GW (G0W0 from r²SCAN) gives a 2D slab of Hf2S3Se (space group Pm, no. 6) (3L) a calculated bandgap of 1.95 eV.
HSE12 predicts that the (10-10) face of Ba2Pt4InSn (space group P-3m1, no. 164) (8.0-Å-thick slab) has a calculated bandgap of 0.00 eV.
hybrid DFT (HSE06) gives the (11-20) surface of MgIn2As2 (space group P63/mmc) (8.1 Å film) a calculated bandgap of 0.46 eV.
hybrid DFT (HSE06) gives the (100) surface of Ta5Au (space group Cmmm) (3.4 Å film) a calculated bandgap of 0.00 eV.
HSE12s predicts that the (11-20) face of InSnBi (space group P3m1, no. 156) (3.4-Å-thick slab) has a calculated bandgap of 0.00 eV.
hybrid DFT (HSE06) gives the (010) face of SrCF (space group C2/m, no. 12) (10.2-Å-thick slab) a calculated bandgap of 4.48 eV.
hybrid DFT (HSE06) gives TaW5Mo4 (space group P4/mmm) a calculated bandgap of 0.00 eV.
MS-B86bl gives Bi3CuSiSe7 (space group P63, no. 173) a calculated bandgap of 1.20 eV.
HISS gives the (110) face of zinc-blende BeO (5.4-Å-thick slab) a calculated bandgap of 8.11 eV. Experiment gives bulk BeO (wurtzite, P63mc) a band gap of 10.6 eV.
DFT (PBEsol) predicts that the (101) face of AgBiF4 (space group P4/mmm, no. 123) (9.8-Å-thick slab) has a calculated bandgap of 2.03 eV.
HSEsol predicts that the (110) face of Hf3Ru2Ir (space group P4/mmm, no. 123) (9.2-Å-thick slab) has a calculated bandgap of 0.00 eV.
HISS gives the (10-11) face of MgBe2N2 (space group P-3m1, no. 164) (13.6-Å-thick slab) a calculated bandgap of 4.12 eV.
HISS+SOC predicts that LuAlSi (space group Cmcm, no. 63) has a calculated bandgap of 0.00 eV.
DFT (r2SCAN) predicts that Co4PtNi8 (space group C2/m) has a calculated bandgap of 0.00 eV.
HISS predicts that the (11-20) surface of In2Ga2P3As (space group P3m1) (8.0 Å film) has a calculated bandgap of 2.45 eV.
DFT (PBEsol) gives Ti2TaMoPt4Al8 (space group Fmm2) a calculated bandgap of 0.00 eV.